| Compound | Space group | Case | Method | Remark | Result | lab value |
|---|---|---|---|---|---|---|
| wurtzite magnesium selenide | P63mc | under biaxial strain of +1% in the (0001) plane | GW (G0W0 from r2SCAN) | - | computed minimum direct band gap 4.359 eV | unstrained MgSe (zinc blende, F-43m): band gap = 4.05 eV (300 K) |
| zinc aluminate spinel | - | under biaxial strain of -1% in the (110) plane | MS-PBEl | - | strain energy E_s 2.768 meV atom⁻¹; mean in-plane stress (negative in compression) -4.184 GPa | - |
| YZn | Cmcm | lattice fixed to that of YAl | GGA-PBEsol | without LO-TO splitting | highest-frequency Γ mode without LO–TO splitting 176 cm⁻¹ | - |
| MgZrIrTl | F-43m | - | PET-OMat-S (machine-learned potential) | - | lowest zone-center optical phonon frequency (negative if imaginary) 112.9 cm⁻¹; average lattice thermal conductivity at 300 K 2.579 W/mK; isotopically pure lattice thermal conductivity κ_pure at 300 K, averaged over x, y and z 2.590 W/mK | - |
| PtRh2Cu | Cmmm | - | HSE03 | - | computed E_gap 0.00 eV | - |
| NaLiCdO2 | C2/m | under biaxial strain of +1.5% in the (001) plane | r²SCAN | without LO-TO splitting | highest-frequency Γ mode without LO–TO splitting 554 cm⁻¹ | - |
| CdFe2SiP | I4mm | - | HSE | without LO-TO splitting | highest-frequency Γ mode without LO–TO splitting 445 cm⁻¹ | - |
| NaIn3 | I4/mmm | - | AM05 | without LO-TO splitting | highest-frequency Γ mode without LO–TO splitting 176 cm⁻¹ | - |
| TaIrPtZn | I-4m2 | - | r²SCAN | - | mean atomic volume 15.0 Å3/atom | - |
| HfSi2GeO8 | Immm | - | HSE | - | computed E_gap 4.50 eV | - |
| Cd2HgSSe2 | P3m1 | - | SevenNet-0 (machine-learned potential) | - | single-crystal elastic constant C44 11.23 GPa; Poisson's ratio (Voigt–Reuss–Hill average) 0.369; aggregate compressional wave velocity V_P 3.276 km/s; aggregate shear-wave velocity V_S 1.491 km/s; Debye temperature from elastic wave velocities 162.9 K | - |
| SrTaP2O8 | C2/m | under biaxial strain of -1% in the (001) plane | PET-OMAD-S (machine-learned potential) | without LO-TO splitting | highest-frequency Γ mode without LO–TO splitting 1169 cm⁻¹ | - |
| 2H-WS2 | P63/mmc | +1% uniaxial strain along [11-20] | rev-vdW-DF2 | - | mean atomic volume 18.1 Å3/atom | unstrained WS2 (P63/mmc): volume = 17.68 Å³/atom (diffraction) |
| BaSr3Mg2As4 | Cm | uniaxial ε_[001] = +1.5%, ε_⊥ = 0 | GGA-PBEsol | doubtful | orientationally averaged electronic relative permittivity ε_r,∞ 9.120; long-wavelength refractive index n_∞ averaged over polarisation directions 3.020 | - |
| In2GaAlP4 | P-4m2 | - | r²SCAN | without LO-TO splitting | highest-frequency Γ mode without LO–TO splitting 430 cm⁻¹ | - |
| Sr6Ag3AlSn2 | C2 | uniaxially strained by +2% along [001] | r²SCAN | - | mean density of states in a window of roughly ±0.4 eV centred on E_F 0.674 states/eV per atom; strain energy E_s 1.784 meV atom⁻¹; applied uniaxial stress (σ > 0 for tension) 0.710 GPa | - |
| Zr2Rh6B | Fm-3m | - | r2SCAN+D3(BJ) | - | mean density of states in a window of roughly ±0.2 eV centred on E_F 0.625 states/eV per atom | - |
| Cd4SSe3 | Pm | - | Stillinger-Weber (force field) | without LO-TO splitting | highest-frequency Γ mode without LO–TO splitting 354 cm⁻¹ | - |
| CaRh2GaSi | I4mm | - | PET-OMat-S (machine-learned potential) | - | Hill shear modulus 50.94 GPa; Hill-averaged Young's modulus 130.5 GPa; single-crystal elastic constant C11 163.8 GPa; single-crystal elastic constant C12 68.55 GPa; single-crystal elastic constant C13 72.06 GPa; single-crystal elastic constant C33 140.5 GPa | - |
| La6Sb2Se3S | C2 | - | PET-OMat-S (machine-learned potential) | - | lowest zone-center optical phonon frequency (negative if imaginary) 64.58 cm⁻¹ | - |
| ZrAuZn4 | P6/mmm | under biaxial strain of +0.8% in the (11-20) plane | HSE | - | mean density of states in a window of roughly ±0.2 eV centred on E_F 0.362 states/eV per atom; strain energy E_s 1.366 meV atom⁻¹; mean in-plane stress (negative in compression) 1.618 GPa | - |
| Mg2Zn3HgO6 | C2 | - | GGA-PBEsol | - | m_h* (harmonic average over directions) 1.051 m0; highest Γ-point phonon frequency of the simulation cell 524.2 cm⁻¹ | - |
| ZrTi5Zn2In4 | I4mm | - | LDA | - | mean density of states in a window of roughly ±0.4 eV centred on E_F 0.942 states/eV per atom | - |
| SnSiO4 | I-4 | - | HSE | - | length of lattice vector a 5.314 Å; unit cell dimension c 7.821 Å; density 3.170 g/cc; average nearest-neighbor distance ⟨d_NN⟩ 1.672 Å | - |